[PET-OMAD-S (machine-learned potential)] Mg6Ir2Au in P-3m1 (remark: without LO-TO splitting): highest Γ-point phonon frequency = 336 cm⁻¹
[HSE06] trigonal W2TaN3 in P31m, #157: calculated bandgap = 0.00 eV
[r2SCAN] hexagonal NaGeSb in P6_3mc, #186, -1% (0001) biaxial strain: softest optical mode frequency at q = 0 (negative if unstable) = 32.96 cm⁻¹
[PET-OMAD-S (machine-learned potential)] orthorhombic GaIn2SbAs2 in Imm2, #44: average volume per atom = 28.2 Å³/atom
[r2SCAN+rVV10] Tl3TeI in C2/m: softest optical mode frequency at q = 0 (negative if unstable) = 15.96 cm⁻¹
[r2SCAN] trigonal Mn8SeTe7 in P3m1, #156 (remark: not the ground state): net spin moment = 2.50 μ_B/atom
[HISS] W3Fe in R-3m: net spin moment = 0.00 μ_B/atom
[r2SCAN+D3(BJ)] BaSc2HfO6 in R3: calculated bandgap = 4.95 eV
[PBEsol] cubic PtTiSi in F-43m, #216: calculated bandgap = 0.90 eV
[HSE06] SrSnO3 in Cmcm: calculated bandgap = 4.12 eV [experimental value: SrSnO3 (perovskite, Pnma): optical gap 4.06 eV]
[r2SCAN] hexagonal GaTi2 in P-62m, #189: crystallographic density Dx = 5.577 g/cm³, nearest-neighbor distance averaged over all atoms = 2.752 Å, length of lattice vector a = 5.074 Å, length of lattice vector c = 4.419 Å, ⟨d⟩ from the Ga site to its 12 NNs = 2.823 Å
[HSE12s] tetragonal InCuSiS4 in I-4, #82: calculated minimum direct energy gap = 3.006 eV
[r2SCAN] trigonal Ti6O in P-31m, #162, uniaxially strained by +3.6% along [0001]: average transverse strain = -0.756 %
[HSE06] tetragonal Al3CuAs2Te2 in P-4m2, #115: crystallographic density Dx = 4.532 g/cm³, nearest-neighbor distance averaged over all atoms = 2.516 Å, length of lattice vector a = 4.123 Å, length of lattice vector c = 11.85 Å, ⟨d⟩ from the Al site to its 4 NNs = 2.529 Å
[PET-MAD-S 1.6 (machine-learned potential)] tetragonal SnNbHf in I4/mmm, #139: formation energy from the elements = -0.36 eV atom⁻¹
[HSE06] tetragonal Al3BN2P2 in P-4m2, #115, external pressure of 12 GPa: calculated bandgap = 0.94 eV
[r2SCAN] rhombohedral Al6Ni2W3Nb in R3m, #160: crystallographic density Dx = 9.198 g/cm³, nearest-neighbor distance averaged over all atoms = 2.507 Å, length of lattice vector a = 5.023 Å, length of lattice vector c = 22.89 Å, average distance d_avg from W to the 16 nearest atoms = 2.907 Å, average distance d_avg from Nb to the 16 nearest atoms = 2.919 Å
[r2SCAN] Sr2Ca4TeSe5 in C2, +1.12% shear strain between [100] and [010]: E(ε) − E(0) = 0.347 meV/atom, shear stress σs = 0.345 GPa
[r2SCAN0] wurtzite ZnTe in P63mc, +1.2% biaxial strain in the (0001) plane: calculated bandgap = 3.20 eV [experimental value: ZnTe (P63mc): band gap 2.3 eV (nanostructure, micro-photoluminescence of single nanowires at room temperature)]
[PBEsol] trigonal Mg2SrPAs in P3m1, #156: softest optical mode frequency at q = 0 (negative if unstable) = 115.2 cm⁻¹, orientationally averaged electronic relative permittivity εr,∞ = 8.447, κl,avg (300 K) = 6.027 W/(m·K), κL (⊥ c, 300 K) = 6.445 W/(m·K), lattice thermal conductivity κL along c at 300 K = 5.191 W/(m·K), average lattice thermal conductivity of the isotopically pure crystal at 300 K = 6.091 W/(m·K)
[rVV10] Sn2PtS6 in P-31m: electron effective mass m* = 0.67 m_0
[r2SCAN+D3(BJ)] Ca4AsTe2Cl in I4/mmm: calculated bandgap = 1.81 eV
[r2SCAN] Pb4CdSTe4 in R-3m: formation energy from the elements = -0.51 eV atom⁻¹
[PET-MAD-S 1.6 (machine-learned potential)] Ba2Al4Si3Ge in P-4m2 (remark: without LO-TO splitting): highest Γ-point phonon frequency = 319 cm⁻¹